Zr3As4 (space group I-43d, cubic) | SCAN | formation energy from the elements: -1.05 eV per atom
WReSe4 (space group P-3m1, trigonal) | OFR2 (remark: doubtful: it includes the strain energy of another functional's geometry) | formation energy from the elements: -0.36 eV per atom
Ca4CdSn2 (space group R-3m) | r2SCAN | formation energy from the elements: -0.66 eV per atom
Al3CuSc2 (space group P3m1, trigonal) | HSE06 | formation energy from the elements: -0.47 eV per atom
Y2Zn2Pb (space group P4/mbm) | vdW-DF-cx (remark: doubtful: it includes the strain energy of another functional's geometry) | formation energy from the elements: -0.49 eV per atom
TlIBr6 (space group P-1, triclinic) | LAK (remark: doubtful: it includes the strain energy of another functional's geometry) | formation energy from the elements: -0.54 eV per atom
W2NbTa3C3 (space group P3m1, trigonal), P3m1 atomic arrangement with 12% mixed pairs | r2SCAN | formation energy from the elements: -0.49 eV per atom
Co2MgGe (space group P4/mmm, tetragonal) | PBEsol | formation energy from the elements: -0.14 eV per atom
Fe2Pt7 (space group Fmmm) | SCAN+rVV10 (remark: doubtful: it includes the strain energy of another functional's geometry) | formation energy from the elements: -0.32 eV per atom
ReO3-type UO3 | SevenNet-0 (machine-learned potential) | formation energy from the elements: -3.13 eV per atom; vs experiment: formation enthalpy -1209 kJ/mol (298.15 K, evaluated calorimetric data)
Cr8Nb (space group I4/mmm, tetragonal) | PET-OMat-S (machine-learned potential) | formation energy from the elements: 0.06 eV per atom
Cd3GeO (space group Pm-3m) | PBEsol | formation energy from the elements: -0.06 eV per atom